Computed values

compound & symmetry & case & expt. & functional & remark & result \\
\hline
KSbSe$_2$ & P2/c & -4.5% isotropic strain within the (100) plane & - & PET-MAD-S 1.6 (machine-learned potential) & - & energy relative to the unstrained cell 11.73 meV/atom; mean in-plane stress, positive in tension -1.371 GPa \\
CK$_6$Se & P$\bar{6}$m2 & - & - & DFT-PBEsol & - & lattice constant a 5.676 Å; lattice constant c 9.890 Å; density 1.959 g/cm³; mean distance to the nearest neighbour 3.139 Å \\
SnTe$_2$ (tin ditelluride) & Fd$\bar{3}$m & - & - & DFT (LDA) & - & volume 29.6 Å³ per atom \\
ordered Ta$_{0.75}$Nb$_{0.25}$W$_{0.25}$Mo$_{0.75}$ & Cmm2 & -0.5% isotropic strain within the (001) plane & - & AM05 & - & volume 16.2 Å³ per atom \\
SeTe$_2$Zn$_3$ & I$\bar{4}$m2 & ordered Imm2 structure & - & DFT-PBEsol & - & lattice constant a 4.190 Å; lattice constant c 17.68 Å; density 5.674 g/cm³; mean distance to the nearest neighbour 2.543 Å \\
MgGeN$_2$ (magnesium germanium nitride) & R3m & - & - & PET-OMAD-S (machine-learned potential) & - & shear modulus (Hill average) 66.11 GPa; Young's modulus (Hill average) 170.8 GPa; elastic constant C11 249.5 GPa; elastic constant C12 97.88 GPa; elastic constant C13 61.03 GPa; elastic constant C33 293.2 GPa \\
Al$_5$As$_3$GaP$_3$ & Cm & - & - & GFN1-xTB (tight binding) & - & shear modulus (Hill average) 33.38 GPa; Young's modulus (Hill average) 85.94 GPa; Poisson's ratio (Hill average) 0.287; Vickers hardness (empirical estimate) 5.041 GPa; longitudinal speed of sound in a polycrystal 5.797 km/s; transverse speed of sound in a polycrystal 3.168 km/s \\
CuO$_2$Sn & - & two-dimensional (2D) nanosheet & - & PBE+D3(BJ) & - & work function 4.91 eV \\
CuSe (copper(II) selenide) & P6$_3$mc & - & - & revPBE & doubtful: it includes the strain energy of another functional's geometry & energy relative to the P63/mmc structure 13.98 meV/atom \\
KLiHfN2 & P-4m2 & - & - & DFT-PBE & - & electron effective mass 0.54 electron masses \\
C$_2$Ge$_3$PbSi$_4$ & R3m & +2.4% isotropic strain within the (0001) plane & - & DFT (LDA) & - & density of states within about 0.2 eV of the Fermi level 0.198 states/eV per atom \\
O$_6$SnSr$_2$Ti & P4/mmm & - & - & optB88-vdW & doubtful & electron effective mass 0.69 electron masses \\
PbPdO$_2$ (lead palladium oxide) & Imma & - & volume 15.05 Å³/atom (diffraction) & DFT (LDA) & - & volume 14.5 Å³ per atom \\
SnPtS4 & Imma & +4.5% shear strain between [100] and [010] & - & DFT-PBE & doubtful & electron effective mass 0.46 electron masses \\
ordered Sc$_{0.5}$In$_{0.25}$Ga$_{0.125}$Al$_{0.125}$N & Cm & +1.5% [010] uniaxial strain & - & DFT-PBEsol & - & hole mass (harmonic mean over directions) 0.559 m_e; energy relative to the unstrained cell 2.439 meV/atom; uniaxial stress, positive in tension 4.896 GPa \\
F$_5$MnRb$_3$ & P4/mbm & - & - & PBE+U & - & volume 21.2 Å³ per atom \\